Computed values

CdMnTe2 [P3m1], at 1.5 GPa; LAK; calculated band gap Eg 0.99 eV [lab value: CdMnTe2 (alloy, F-43m) at ambient pressure: band gap = 2.2 eV (293 K, optical absorption edge)]